Simulation summary

formula; symmetry; system; experiment; functional; remark; result
ZrRuCu2; P4/mmm; -; -; r2SCAN+SOC; -; "electronic density of states near the Fermi level (within about 0.2 eV) 0.199 states/eV per atom; average Fermi velocity 4.459 10⁵ m/s"
LiC2HO2; P-1; under uniaxial strain of +3% in the [100] direction; -; HSE; doubtful: the step to a band edge, which was taken from another method's bands, may not hold here; computed band-gap energy 4.63 eV
Hf6Mo3TlIn2; Cmmm; -; -; HSE; -; "electronic density of states near the Fermi level (within about 0.4 eV) 0.390 states/eV per atom; E_mix (ref. Hf2MoIn and Hf2MoTl, both P4/mmm) 0.686 meV atom⁻¹"
Cu2Au; Immm; on the lattice of Pd2Au; -; DFT-LDA; -; computed band-gap energy 0.00 eV
HfSH2; Pmn2_1; lattice parameters set to HfSeH2 values; -; HSE; without LO-TO splitting; ω_max(Γ) 1440 1/cm
RbTaF6; Fm-3m; under uniaxial strain of +1% in the [111] direction; -; r2SCANh; -; computed smallest valence-to-conduction band gap at the same k-point 8.289 eV
CaO; P6_3mc; -; CaO (Fm-3m): volume = 13.92 Å³/atom (298 K, diffraction); r2SCAN+rVV10+SOC; -; atomic volume 16.1 Å³/atom
Cd5Zn3Se4Te4; R3m; -; -; r²SCAN; -; atomic volume 29.5 Å³/atom
TiCrSn2O8; Immm; -; -; r²SCAN; -; computed band-gap energy 0.31 eV
MgRuPdIn; F-43m; -; -; PET-OMat-S (machine-learned potential); without LO-TO splitting; ω_max(Γ) 265 1/cm
WTi2ZrC4; R3m; -; -; MACE-MPA-0 (machine-learned potential); -; formation energy per atom -0.64 eV per atom
BiAlSb2S6; R3m; -; -; rVV10; -; atomic volume 23.9 Å³/atom
ZrMo2N3; R32; -; -; optB88-vdW; -; electronic density of states near the Fermi level (within about 0.4 eV) 0.496 states/eV per atom
TiFeNiAl; F-43m; -; -; GGA-PBEsol; -; "electronic density of states near the Fermi level (within about 0.2 eV) 0.815 states/eV per atom; average Fermi velocity 2.716 10⁵ m/s; spin polarization near the Fermi level 0.70 %; shear modulus (VRH average) 70.13 GPa; Young's modulus (Voigt–Reuss–Hill average) 187.0 GPa; c11 230.6 GPa"
V5W3; Cmmm; -; -; PET-MAD-S 1.6 (machine-learned potential); -; lowest zone-centre optic mode frequency (negative when imaginary) 127.4 1/cm
RhAuAg4; Pmmm; -; -; SevenNet-0 (machine-learned potential); -; "shear modulus (VRH average) 15.00 GPa; Young's modulus (Voigt–Reuss–Hill average) 42.87 GPa; VRH Poisson's ratio 0.429; v_L (polycrystal) 3.235 km s⁻¹; polycrystalline shear wave velocity 1.139 km s⁻¹; θ_D^el 148.4 K"
In2AlAsSb2; I-4m2; biaxially strained by +1.5% in the (001) plane; -; r²SCAN; -; atomic volume 31.4 Å³/atom
MgLaCu2Al; I-4m2; -; -; GGA-PBEsol; -; formation energy per atom -0.22 eV per atom
VTl2F4; I4/mmm; -; -; HSE; doubtful; computed band-gap energy 1.18 eV
Cd2Y; Fd-3m; -; -; MACE-MPA-0 (machine-learned potential); without LO-TO splitting; ω_max(Γ) 143 1/cm
Sr4Ti3O10; I4/mmm; biaxially strained by -1.6% in the (110) plane; -; HSE; -; computed smallest valence-to-conduction band gap at the same k-point 3.627 eV
Al6MoWCo4; I4/mmm; lattice parameters set to Ti6MoWCo4 values; -; r²SCAN; -; "average nearest-neighbor distance ⟨d_NN⟩ 2.574 angstrom; mean first-shell distance at the Al site 2.779 angstrom"
Cd4SnSSe4; R3m; -; -; DFT-LDA; -; formation energy per atom -0.52 eV per atom
ZrTiMoN3; Imm2; -; -; GGA-PBEsol; -; "D_calc 7.447 g cm⁻³; average nearest-neighbor distance ⟨d_NN⟩ 2.130 angstrom; unit cell dimension a 3.043 angstrom; length of lattice vector b 4.369 angstrom; unit-cell edge length c 9.294 angstrom; average distance from the Mo site to its 6 nearest neighbors 2.197 angstrom"
MgSc2Pd3; P4/mmm; under uniaxial strain of +3.6% in the [110] direction; -; PET-OMat-S (machine-learned potential); -; lowest zone-centre optic mode frequency (negative when imaginary) 72.65 1/cm
Ag2InBSe4; I-4; -; -; GGA-PBEsol; -; "m_h* (harmonic average over directions) 0.611 m₀; shear modulus (VRH average) 15.94 GPa; Young's modulus (Voigt–Reuss–Hill average) 44.26 GPa; c11 85.09 GPa; c12 57.33 GPa"
BeCd2Zn5Se8; R3m; -; -; HSE; -; formation energy per atom -0.81 eV per atom
Ni4CdSb; C2/m; -; -; GGA-PBEsol; -; computed band-gap energy 0.00 eV
Ba2AuO2F; R-3m; -; -; r²SCAN; -; "c33 39.07 GPa; c44 12.11 GPa; VRH Poisson's ratio 0.388; v_L (polycrystal) 3.082 km s⁻¹; polycrystalline shear wave velocity 1.321 km s⁻¹; θ_D^el 158.0 K"
cinnabar CdTe; P3_121; biaxially strained by +1.2% in the (10-10) plane; -; r²SCAN; -; lowest zone-centre optic mode frequency (negative when imaginary) 19.87 1/cm
Ba2HfFeO6; Fm-3m; -; -; optB86b-vdW+SOC; -; "electronic density of states near the Fermi level (within about 0.2 eV) 0.460 states/eV per atom; largest on-site spin moment 1.669 μ_B; largest magnitude of the atomic orbital moment μ_L 0.075 μ_B"
SnPt2S4Se2; P3m1; under uniaxial strain of +3% in the [1-100] direction; -; r2SCAN+D3(BJ); -; "unit cell dimension a 3.714 angstrom; unit-cell edge length c 16.11 angstrom; D_calc 6.988 g cm⁻³; average nearest-neighbor distance ⟨d_NN⟩ 2.483 angstrom; shortest Se nearest-neighbour distance 2.483 angstrom; distance from Se to its farthest first-shell neighbor 2.691 angstrom"